{"compound": "TiZrO₄", "space_group": "Pc", "method": "r²SCAN+rVV10", "G-modulus [GPa]": 85, "Young's modulus [GPa]": 224, "expt.": "TiZrO4 (alloy, Pbcn): Young's modulus = 161 GPa (impulse excitation on ceramics of several porosities)"}